Calculated properties

Compound; Symmetry; Case; Functional; Remark; Work function Φ [eV]; measured
2H-lanthanum(II) bromide; P63/mmc, no. 194; 2D form, layer count 4; PBE+D3(BJ); -; 4.1; -
Ga2BAsSb2; Imm2; (100) surface, 5.9 Å film; DFT-r2SCAN; -; 4.7; -
GeSiCSn; R3m; (11-20) surface, 9.4 Å film; DFT-r2SCAN; -; 4.7; -
SnGe2Bi3Sb3Se12; -; 2D form; DFT-PBEsol; -; 5.6; -
face-centered cubic gold(111) surface; -; t_film = 9.5 Å; PBE+D4; -; 5.2; work function = 5.31 eV ((111) face)
monoclinic Ni4VZr(100) surface; C2/m, no. 12; t_film = 7.8 Å; DFT-PBEsol; -; 4.8; -
orthorhombic ordered Zr0.5Ti0.5Si(100) surface; Pmn21, no. 31; t_film = 5.6 Å; DFT-PBE; -; 3.9; -
ZrWC2; P-6m2; (11-20) surface, 9.3 Å film; DFT-PBEsol; -; 3.9; -
rocksalt hafnium(III) nitride(001) surface; Fm-3m, no. 225; t_film = 6.7 Å; DFT-PBE; -; 2.1; HfN (Fm-3m): work function = 3.7 eV
ordered W0.25Mo0.75Se0.5Te1.5; -; neutral V(Mo) (next to 2 Mo, 1 Se and 5 Te) in a sheet, supercell of 24 atoms; rVV10; doubtful; 5.1; -
hexagonal PdCo(11-20) surface; P-6m2, no. 187; t_film = 6.6 Å; DFT-PBEsol; -; 4.7; -
ZrFePdSi2; I-4m2; (100) surface, 5.8 Å film; DFT-PBEsol; doubtful; 4.3; -